Ca2Cu2O2S2Zn in #139, +3% biaxial strain in the (100) plane; SevenNet-l3i5+D3(BJ) (machine-learned potential); E(ε) − E(0): 12.46 meV/atom; average of the two in-plane principal stresses (tension taken as positive): 4.441 GPa
magnesium zinc oxide MgZnO2 in #166; r²SCAN; density: 5.315 g cm⁻³; avg. NN distance rNN: 2.107 Å; length of lattice vector a: 3.001 Å; unit-cell parameter c: 14.63 Å; shortest distance between zinc and a neighbouring atom: 2.141 Å
BiO2 in C2/c, +3% biaxial strain in the (100) plane; HSE06; calculated Eg^dir: 2.230 eV; average of the two in-plane principal stresses (tension taken as positive): 4.364 GPa; vs measured: unstrained BiO2 (C2/c): optical gap 2.0 eV (at an unstated temperature)
C2N3Ti8 in #12; PBEsol; V/N: 11.6 Å3/atom
Eu3HgSTe3 in #160; r²SCAN; average DOS within approximately ±0.2 eV of the Fermi level: 1.661 states/eV per atom; spin polarisation near the Fermi level: 96.83 %; maximum local spin moment: 6.882 μB
Zr2TiS4Se2 in P3m1; PET-MAD-S 1.6+D3(BJ) (machine-learned potential) (remark: without LO-TO splitting); highest phonon wavenumber at q = 0 (without LO–TO splitting): 345 cm^-1
magnesium tin oxide MgSn5O6 in #99, at 1.5 GPa; rev-vdW-DF2; mh* (harmonic average over directions): 1.491 m₀
gallium sulfide GaS in #58; LDA; average electron effective mass: 0.35 m₀
D88 Si3Ti5; r²SCAN; V/N: 15.4 Å3/atom; vs measured: volume 15.57 Å³/atom (diffraction)
BrFeO2 in #12, on the lattice of FeO2I; PBEsol; maximum local spin moment: 3.696 μB
rhombohedral perovskite AlLaO3, +3% shear strain between [0001] and [11-20]; vdW-DF2; mh* (harmonic average over directions): 1.484 m₀
A-type La2O3, +1.2% shear strain between [0001] and [1-100]; DD-PBE0; calculated Eg^dir: 5.824 eV; vs measured: La2O3 (C-form, Ia-3): optical gap 5.6 eV (film, onset of strong absorption, UV absorption edge)